| Compound | Space group | Case | Theory | Remark | Result | experimental value |
|---|---|---|---|---|---|---|
| CsRbClI | P4mm | neutral Cl-on-I antisite defect, 32-atom cell, from the pure elements | PET-OMat-S (machine-learned potential) | - | formation energy -0.96 eV | - |
| InGa3Al2P6 | Pmm2 | Zn substitutional on Al, 1 in 4 | GGA-PBEsol | doubtful | substitution energy 1.31 eV | - |
| GaAl | C2/m | (100) facet, 14.2 Å film | GGA-PBEsol | doubtful: the k-mesh, or the interpolation on it, may be too coarse | density of states within about 0.2 eV of the Fermi level 0.320 states/eV per atom | - |
| CrMn2GaN | Pmm2 | - | DFT-LDA | - | formation energy -0.46 eV/atom | - |
| Cd3Se2Te | Cmc21 | neutral Se-on-Cd antisite defect (next to 3 Se and 1 Te), 36-atom cell, from the pure elements | PBEsol+D3(BJ) | doubtful: it includes the strain energy of another functional's geometry | formation energy 2.28 eV | - |
| ZrTiN2 | P-6m2 | (11-20) facet, 4.6 Å film | PET-MAD-S 1.6 (machine-learned potential) | - | surface energy 2.68 J/m2 | - |
| BiSbSeTe2 | P21/m | ultrathin sheet, 2 layers | r2SCAN+D3(BJ) | - | mean distance to the nearest neighbour 2.964 Å; height between the outermost atoms 17.40 Å; mean spacing of the layers 10.25 Å | - |
| MgZnO2 | P3m1 | (11-20) facet, 8.2 Å film | r²SCAN | - | ionization energy 5.83 eV | - |
| hexagonal close-packed Re | - | neutral interstitial Re, 48-atom cell, from the pure elements | EAM (force field) | - | formation energy 12.36 eV | - |
| Sn3SiGe4 | P-43m | - | DFT-LDA | - | transverse speed of sound in a polycrystal 2.740 km/s; elastic Debye temperature 307.2 K | - |
| InGaAlP3 | P3m1 | - | PET-MAD-S 1.6 (machine-learned potential) | - | formation energy -0.51 eV/atom | - |
| D023 HfAl3 | I4/mmm | Nb substitutional on Hf, 12.5% Nb | r²SCAN | - | lattice constant a 3.960 Å; lattice constant c 17.02 Å; mean distance from the doped site to its 12 nearest neighbours 2.854 Å; change in volume per atom -0.898 % | - |
| diamond-cubic Ge | Fd-3m | - | Tersoff (force field) | - | volume 22.6 Å³/atom | volume 22.63 Å³/atom (diffraction) |
| GeSe | - | ultrathin sheet | GGA-PBEsol | - | calculated widest gap near the Fermi level 1.088 eV; calculated gap between filled and empty levels 1.088 eV | - |
| 3R-WS2 | R3m | sheet, 3 layers | HSE06@PBE | doubtful | ionization energy 5.44 eV | WS2 (R3m): ionisation energy 5.74 eV (film, 1 layer) |
| FeI2 | P-3m1 | - | rev-vdW-DF2 | - | density of states within about 0.4 eV of the Fermi level 1.057 states/eV per atom; largest spin moment on one atom 3.339 μB | ordered moment 3.7 μB (CdI2 type, for Fe) |
| KMgBi | P4/nmm | (100) facet, 7.3 Å film | BLYP | - | calculated smallest direct gap 0.391 eV | bulk KMgBi (P4/nmm): band gap 0.02 eV (single crystal, 5.2 K, scanning tunnelling spectroscopy) |
| YbMg2Bi2 | P-3m1 | neutral Mg vacancy, under -1.2% of biaxial strain in the (0001) plane, 30-atom cell, from the pure elements | MACE-MPA-0 (machine-learned potential) | - | formation energy 1.37 eV | - |
| TaN | P-62m | (10-10) facet, 7.5 Å film | DFT-LDA | - | work function 4.12 eV | TaN (phase not stated): work function 4.3 eV (film, approximate, gate metal) |
| Bi2O2BrCl | Imma | ultrathin sheet, 2 layers | r2SCAN+D3(BJ) | - | electron affinity 4.70 eV | - |
| Cs | P63/mmc | (0001) surface, 4.4 Å film | r2SCAN+D3(BJ) | - | work function 2.18 eV | Cs (Im-3m): work function 2.1 eV (approximate) |
| HfWCN | P3m1 | (11-20) facet, 7.4 Å film | GGA-PBEsol | - | density of states within about 0.2 eV of the Fermi level 0.540 states/eV per atom | - |
| SrEuTi2O6 | Fm-3m | - | SevenNet-l3i5 (machine-learned potential) | - | formation energy -3.14 eV/atom | - |
| HfTiO4 | C2/m | (100) facet, 10.3 Å film | GGA-PBE | - | surface energy 0.87 J/m2 | - |